First-principles data

As measured, PdZr (Cm) has a formation enthalpy of -0.6353 eV/atom (high-temperature mixing calorimetry at 1400 K). At the vdW-DF3-opt2 level, CrB-type PdZr shows a formation energy of -0.68 eV per atom. Experimentally, InP (F-43m) has a refractive index of 3.549 (at 619.9 nm, spectroscopic ellipsometry). According to r2SCANh, zinc-blende InP (remark: of the electrons alone, at long wavelengths) has a refractive index of 3.02 and a birefringence of 0.000. Measurements on IrSe2 (Pnma) find a = 20.94, b = 3.74, c = 5.93 Å (diffraction, on the paper's own axes). At the optB88-vdW level, IrSe2 (Pnma) shows a lattice constant a of 21.302 Å, a lattice constant b of 3.800 Å and a lattice constant c of 6.032 Å. According to HSE06+D3, W5B21 (P63/m) has a volume of 8.2 Å³ per atom. According to PBEsol, Co3O4 (Fd-3m) has an elastic constant C33 of 333 GPa, an elastic constant C44 of 87.4 GPa and an elastic constant C66 of 87.4 GPa. When OsNaO3 (Pnma) is measured, the ordered moment is 1 μB (perovskite, for Os). According to vdW-DF2, orthorhombic perovskite OsNaO3 has a spin moment of Os of 0.89 μB. Experiment gives CuFeO2 (R-3m) a volume of 11.41 Å³/atom (diffraction). At the r2SCAN+D4 level, delafossite CuFeO2 (R-3m) shows a volume of 11.2 Å³ per atom. When Bi2O2Se (I4/mmm) is measured, the formation enthalpy is -437.7 kJ/mol (298 K, temperature dependence of measured decomposition pressure). At the BLYP level, Bi2O2Se (I4/mmm) shows a formation energy of -0.89 eV per atom. At the revPBE+D3 level, tetragonal Ni3P shows a spin moment of Ni of 0.00 μB. According to HSE06+D3, SrO2 (I4/mmm) has a calculated band gap of 4.55 eV. In experiments on Th3N4 (R-3m), a = 3.871, c = 27.385 Å (Al4C3 type, 298 K, X-ray powder diffraction). According to r2SCANh, Th3N4 (R-3m) has a lattice constant a of 3.867 Å and a lattice constant c of 27.466 Å. Measurements on Mn2Sb (P4/nmm) find a volume of 18.17 Å³/atom (diffraction). According to LDA, tetragonal Mn2Sb (P4/nmm) has a volume of 14.3 Å³ per atom.